Computed values

formula & space group & system & theory & remark & result & experiment \\
\hline
(031)-oriented Rb$_2$O$_2$ surface & Immm, no. 71 & - & DFT-r2SCAN & - & surface formation energy 0.26 J m-2 & - \\
V$_3$Sr$_5$O$_{13}$ & P6$_3$/m, no. 176 & - & DFT-r2SCAN & - & average volume per atom 15.5 Å³ per atom & - \\
AlCo$_2$Gd$_2$C & Immm, no. 71 & - & DFT-r2SCAN & the magnetic order is undecided & highest magnetic moment on any atom 7.01 μ_B; spontaneous magnetization 0.00 T; magnitude of the spin polarization at the Fermi level 0.00 %; energetic preference for ferromagnetism over the lowest-lying alternative ordering -2 meV per magnetic atom & - \\
AlLiS$_2$ & Pna2$_1$, no. 33 & - & r²SCAN+rVV10 & - & E$_{form}$ -1.48 eV atom⁻¹ & - \\
spinel Al$_2$CdO$_4$ & - & - & r²SCAN+rVV10 & - & E$_{form}$ -2.75 eV atom⁻¹ & formation enthalpy -1917 kJ/mol, or -2.838 eV/atom (298 K, Kubaschewski's thermochemical tables) \\
CdMg$_4$Te$_5$ & I$\bar{4}$, no. 82 & - & r²SCAN+rVV10 & - & net magnetic moment μ 0.00 μB/atom & - \\
(20$\bar{1}$)-oriented Ta$_2$Te$_3$ surface & C2/m, no. 12 & - & optB86b-vdW & - & E$_{vac}$ − E$_F$ 4.79 eV & - \\
Al$_6$Sr$_5$O$_{14}$ & Cmc2$_1$, no. 36 & - & DFT-HSE06 & - & calculated electronic band gap 5.72 eV & - \\
(211)-oriented AuZr surface & P4/mmm, no. 123 & - & r²SCAN+rVV10 & - & surface formation energy 1.79 J m-2 & - \\
monoclinic Ga$_2$CaO$_4$ & - & Ga-site vanadium & r²SCAN, against HSE06's band edges & - & donor CTL below the CB minimum 1.30 eV; deepest defect transition level, from the nearer of the VBM and CBM 2.32 eV & - \\
Ga$_4$Sb$_3$As & P$\bar{4}$3m, no. 215 & - & r²SCAN+rVV10 & - & net magnetic moment μ 0.00 μB/atom & - \\
(001)-oriented Nb$_7$Ti$_4$Zn$_4$Pb$_{16}$SbO$_{48}$ surface & Cm, no. 8 & - & DFT-r2SCAN & - & surface formation energy 0.80 J m-2 & - \\
GaTaO4 & Pnc2 & (110) surface & HSE06, as a correction to r²SCAN & - & EA (HSE06) 3.94 eV; ionisation energy calculated with HSE06 9.02 eV & - \\
Mn$_3$BaO$_6$ & C2/m, no. 12 & - & DFT-r2SCAN & - & average volume per atom 12.6 Å³ per atom & - \\
Co$_4$ZrSc$_5$ & P4/mmm, no. 123 & - & DFT-r2SCAN & - & minimum swap energy ΔE$_{swap}$ over pairs of unlike atoms -0.26 eV & - \\
GaIn$_2$Cu$_3$Se$_6$ & C2, no. 5 & - & HSE06 with spin-orbit coupling where it matters, at 300 K & - & valence-band DOS effective mass m$_d$* from HSE06 0.81 m_0 & - \\